With r2SCAN, we obtain for the Sc2Co3Ga (10-17) surface (space group R-3m, #166) a surface formation energy of 1.85 J/m².

Calculations on La3GeTe2 (space group C2/m, #12) with r2SCAN+rVV10 yield a G-modulus of 33 GPa and a Young's modulus E of 84 GPa.

With r2SCAN, we obtain for Ni13Pd4Zn2In5N4 (space group P4/mmm, #123) a formation energy of -0.22 eV atom⁻¹.

With r2SCAN, we obtain for Cu2WO4 (space group C2/c, #15) a K_0 of 87 GPa.

Calculations on Cr8TiSn7As8O48 (space group C2, #5) with r2SCAN+U yield a formation energy of -1.91 eV atom⁻¹.

With r2SCAN, we obtain for TiW2Al (space group Fm-3m, #225) a largest atomic magnetic moment of 0.19 μ_B, a saturation magnetisation μ_0M_s of 0.09 T and an abs((N_↑ − N_↓)/(N_↑ + N_↓)) at E_F of 9 %.

Calculations on the (20-21) surface of Pt2SnSb (space group P-6m2) with r2SCAN yield a surface formation energy of 0.99 J/m².

Calculations on the Nd2CuGa3 (112) surface (space group Imm2, #44) with r2SCAN yield a surface formation energy of 1.06 J/m².

Calculations on PbZn8Sn3O16 (space group P2) with r2SCAN+rVV10 yield a G-modulus of 61 GPa and a Young's modulus E of 163 GPa.

In the lab, NiV2O6 (P-1) shows a volume of 10.88 Å³/atom (diffraction). Calculations on NiV2O6 (space group C2/m, #12) with r2SCAN+U yield a volume of 12.8 A^3/atom.

Calculations on NiPdGe (space group P-62m) with r2SCAN yield a G-modulus of 52 GPa and a Young's modulus E of 142 GPa.

With G0W0 from r2SCAN (with r2SCAN's spin-orbit coupling added), we obtain for In2Al3As5 (space group Pmn21) a computed minimum direct band gap (G0W0+SOC) of 1.39 eV and a smallest vertical gap minus band gap by single-shot GW including spin-orbit effects of 0.00 eV.

Calculations on LaCuOSe (space group P4/nmm, #129) with an optimally tuned hybrid (PBE-based) yield a tuned short-range Hartree–Fock exchange fraction of 28.5 % and a Wannier function spread (tuning orbital) of 2.72 Å².

Calculations on namansilite (NaMnSi2O6) with r2SCAN yield a largest atomic magnetic moment of 3.27 μ_B, a saturation magnetisation μ_0M_s of 0.44 T and an E(lowest non-FM order) − E(FM) of 1 meV per magnetic atom.

With r2SCAN+U, we obtain for GaTi15O32 (space group Cm, #8) a volume of 11.5 A^3/atom.

Calculations on In8Ga3N11 (space group P21, #4) with r2SCAN yield a calculated density of 6.76 g cm⁻³, a ΔE vs. competing phases of 15 meV/atom and an atomisation energy per atom of 3.89 eV atom⁻¹.

Experiment gives FeSi (B20, P213) a bulk modulus of 176 GPa (single crystal, single-crystal X-ray diffraction). With r2SCAN, we obtain for FeSi (space group P6/mmm, #191) a K_0 of 153 GPa.

With r2SCAN+rVV10, we obtain for Ag2CdSnSe3S (space group Cm) a calculated density of 5.58 g cm⁻³, a ΔE vs. competing phases of 18 meV/atom and an atomisation energy per atom of 3.18 eV atom⁻¹.

With HSE06, we obtain for Ag2AlBSe4 (space group I-4) a computed min. direct gap of 2.46 eV.

Calculations on Zr2CoGa8 (space group P4/mmm, #123) with r2SCAN yield a K_0 of 113 GPa.

With r2SCAN, we obtain for Hf2TaW2C5 (space group P3m1, #156) a G-modulus of 209 GPa and a Young's modulus E of 515 GPa.

Calculations on a neutral O-site vacancy (V_O) in Ba13Ta16O48 (space group P4/mmm, #123) with r2SCAN yield a change in net magnetic moment per vacancy of 0.00 μ_B.

With r2SCAN+rVV10, we obtain for CoZn3 (space group I4/mmm) a formation energy of -0.04 eV atom⁻¹.

Calculations on Al4Si33C36 (space group P3m1, #156) (no spin) with r2SCAN yield a calculated density of 3.20 g cm⁻³ and an atomisation energy per atom of 6.29 eV atom⁻¹.